Computed values

r2SCAN+rVV10 run on CsNaMn2As2 (P4/nmm) finished: calculated min. direct gap = 0.98 eV
DFT-HSE06 run on Li2BaPbF6 (Fm-3m) finished: formation energy from the elements = -3.12 eV/atom
DFT-r2SCAN run on RhPd2H5 (P3m1) finished: mass density = 8.73 g/cm^3, energy relative to competing phases = 23 meV atom⁻¹, energy of cohesion = 3.21 eV/atom, DOS at E_F = 0.19 per eV per atom
r2SCAN+rVV10 run on BeI2 (I-42d) finished: mass density = 4.54 g/cm^3, energy relative to competing phases = 6 meV atom⁻¹, energy of cohesion = 2.91 eV/atom [experiment: BeI2 (phase not stated): density 4.32 g/cm³ (298 K), cohesive energy 179.9 kcal/mol, or 2.6 eV per atom]
DFT-r2SCAN run on HfCo3B (Pm-3m), non-spin-polarized finished: formation energy from the elements = -0.29 eV/atom
DFT-r2SCAN run on CaRuSiO5 (C2/c) finished: atomic volume = 11.6 Å³/atom
HSE06+D3 run on Na2HfSe3 (C2/m) finished: formation energy from the elements = -1.53 eV/atom
DFT-r2SCAN run on AgClF4 (I4/mcm) finished: mass density = 4.26 g/cm^3, energy relative to competing phases = 104 meV atom⁻¹, energy of cohesion = 2.14 eV/atom
DFT-r2SCAN run on ZrRuTe (F-43m) finished: formation energy from the elements = -0.83 eV/atom
PBE+U run on Li2Fe3O5 (P1) finished: mass density = 4.49 g/cm^3
r2SCAN+rVV10 run on Ni2(OH)4·H2O (P1) finished: formation energy from the elements = -1.07 eV/atom
r2SCAN+rVV10 run on RhSbAs (Pmn2_1) finished: formation energy from the elements = -0.49 eV/atom
DFT-HSE06 run on demicheleite-(I) (BiSI) finished: calculated energy gap = 2.57 eV [experiment: band gap 1.56 eV (experimental value quoted from Springer Materials)]
DFT-r2SCAN run on KMnGa2As (P4/mmm) finished: highest magnetic moment on any atom = 3.98 μ_B, saturation magnetisation μ_0M_s = 0.00 T, magnitude of the spin polarization at the Fermi level = 0.0 %, energetic preference for ferromagnetism over the lowest-lying alternative ordering = -327 meV per magnetic atom
DFT-r2SCAN run on Zr2VH6 (I4/mmm) finished: atomic volume = 8.3 Å³/atom
DFT-r2SCAN run on Ra2Mn2O5 (I4/mmm) finished: highest magnetic moment on any atom = 3.01 μ_B, saturation magnetisation μ_0M_s = 0.00 T, energetic preference for ferromagnetism over the lowest-lying alternative ordering = -51 meV per magnetic atom
DFT-r2SCAN run on Dion–Jacobson CsBa2Ta3O10 finished: net magnetization = 0.00 μB/atom
r2SCAN+U+rVV10 run on LiCoCl3 (R3c) finished: calculated energy gap = 3.25 eV
DFT-PBE run on MnAlSi (P4/nmm) finished: mass density = 4.97 g/cm^3, energy of cohesion = 4.38 eV/atom
the filling of voids (a learned potential's choice of filling) run on GdZnSn (P3m1), element: H finished: moles of H atoms taken up per mole of host formula units = 1
DFT-r2SCAN run on Pb4CuO5 (P422) finished: highest magnetic moment on any atom = 0.55 μ_B, saturation magnetisation μ_0M_s = 0.00 T
DFT-HSE06 run on Na6HfO5 (I4mm) finished: calculated energy gap = 4.00 eV
DFT-r2SCAN run on Na2WF6 (I4/mmm) (remark: the magnetic order is undecided) finished: net magnetization = 0.00 μB/atom
DFT-r2SCAN run on NiPdSi (P4/nmm), non-spin-polarized finished: bulk elastic modulus = 201 GPa
DFT-r2SCAN run on Sc2CuGa3 (Pmm2) finished: shear modulus G = 65 GPa, tensile modulus = 160 GPa
DFT-r2SCAN run on B6As (R-3m) finished: formation energy from the elements = -0.21 eV/atom
r2SCAN+rVV10 run on La3SbO3F3 (R3m) finished: mass density = 5.98 g/cm^3, energy relative to competing phases = 41 meV atom⁻¹, energy of cohesion = 6.41 eV/atom
r2SCAN+rVV10 run on Tl3VSe4 (I-43m) finished: atomic volume = 28.9 Å³/atom
DFT-HSE06 run on HfMoO4(TeO3) (P-1) finished: calculated min. direct gap = 4.98 eV
DFT-r2SCAN run on Rb2CuMgF6 (Pmmm) finished: current spin polarization along the optimal direction = 0.0 %, maximum altermagnetic spin splitting = 0.00 eV, average altermagnetic (AM) splitting of opposite-spin bands = 0.000 eV, stabilization energy of the best altermagnetic state over the best non-altermagnetic state = -1.5 meV per magnetic atom
DFT-r2SCAN run on KMg(CO3)(HCO3) (P1) finished: net magnetization = 0.00 μB/atom
DFT-r2SCAN run on Hf6Ru3Au4Sn7 (R3) finished: net magnetization = 0.00 μB/atom